{"formula": "CdSnF6", "sg": "R-3, #148", "case": "neutral tin antisite on the cadmium site (Sn_Cd), 32-atom supercell, referenced to the pure elements", "xc": "vdW-DF-C09", "remark": "doubtful: it includes the strain energy of another functional's geometry", "energy of formation [eV]": -0.44}
{"formula": "GeSi2N4", "sg": "P21/m, #11", "case": "(010) surface plane, t_film = 5.9 Å", "xc": "LDA", "electron affinity [eV]": 4.75}
{"formula": "VSe2", "sg": "P-3m1, #164", "case": "2D form, thickness of 3 layers", "xc": "PBE+D3(BJ)", "remark": "not the ground state", "electron work function [eV]": 5.02, "lab value": "VSe2 (P-3m1): work function 5 eV (film, 1 layer, 300 K, synchrotron photoemission)"}
{"formula": "Ag3BO3", "sg": "R-3c, #167", "case": "mercury incorporated on the silver sublattice (Hg_Ag), substitution level 1/12", "xc": "PBE", "cell length a [angstrom]": 10.04, "avg. dopant–NN distance (2 neighbors) [angstrom]": 2.465, "volumetric strain based on volume per atom [%]": 1.371}
{"formula": "Si5CGe4", "sg": "Imm2, #44", "case": "(100) surface plane, t_film = 5.6 Å", "xc": "PBEsol", "electron work function [eV]": 4.71}
{"formula": "MoSSe", "sg": "Imm2, #44", "case": "2D form, 1 ML", "xc": "SCAN", "electron band mass [m₀]": 0.55}
{"formula": "Hf3Ge2", "sg": "P4/mbm, #127", "case": "(100) surface plane, t_film = 10.6 Å", "xc": "rev-vdW-DF2", "remark": "doubtful: it includes the strain energy of another functional's geometry", "surface energy per unit area [J/m^2]": 2.36}
{"formula": "Li2MgPb", "sg": "Fm-3m", "xc": "r²SCAN", "cell length a [angstrom]": 6.756, "lab value": "a = 6.781 Å (Cu2MnAl type)"}
{"formula": "W2MoS5Te", "sg": "Cm, #8", "case": "2D form, thickness of 2 layers", "xc": "GLLB-SC", "electron band mass [m₀]": 0.45}
{"formula": "t-HfO2", "case": "silicon incorporated on the hafnium sublattice (Si_Hf), substitution level 1/8", "xc": "HSE06@PBE", "calculated largest energy gap near the Fermi level [eV]": 6.217, "calculated HOMO-LUMO energy gap ΔE_HL [eV]": 6.217, "lab value": "HfO2 (phase not stated): band gap 6.0 eV (gate dielectric)"}
{"formula": "Ta8C5", "sg": "R-3m, #166", "case": "neutral tantalum vacancy (V_Ta) (3-fold site), supercell of 26 atoms, under tantalum-rich conditions", "xc": "BLYP", "remark": "doubtful: it includes the strain energy of another functional's geometry", "energy of formation [eV]": 2.07}
{"formula": "rock-salt ScN", "sg": "Fm-3m", "case": "(001) surface, 6.7 Å film", "xc": "PBE", "valence band maximum below the vacuum level [eV]": 3.49}